DFT results

Formula & Space group & System & Method & Average volume per atom [Å^3/atom] & measured \\
\hline
Pb$_2$SnTiO$_6$ & Pmm2 & - & r2SCAN & 13.2 & - \\
PtNiSi$_2$ & Pmn2$_1$ & +1% uniaxial strain parallel to [010] & PBEsol & 13.5 & - \\
ordered GaP$_{0.6}$As$_{0.2}$Sb$_{0.2}$ & Cm & - & GFN1-xTB (tight binding) & 24.0 & - \\
BaSrNb2O6 & P4/mmm & +2% biaxial strain in the (100) plane & SevenNet-l3i5 (machine-learned potential) & 14.4 & - \\
SnZnO2 & P4mm & at 4 GPa & SevenNet-l3i5+D3(BJ) (machine-learned potential) & 14.0 & - \\
AlTaO$_4$ & P$\bar{4}$m2 & at 4.5 gigapascals & MACE-MPA-0 (machine-learned potential) & 9.9 & AlTaO4 (C2/m) at ambient pressure: volume = 11.73 Å³/atom (diffraction) \\
YNbPtZn & Pm & +0.5% biaxial strain parallel to (001) & PBE & 19.6 & - \\
alpha-MoB$_2$ & - & -2% biaxial strain parallel to (0001) & PBEsol & 8.5 & unstrained MoB2 (P6/mmm): volume = 8.27 Å³/atom (diffraction) \\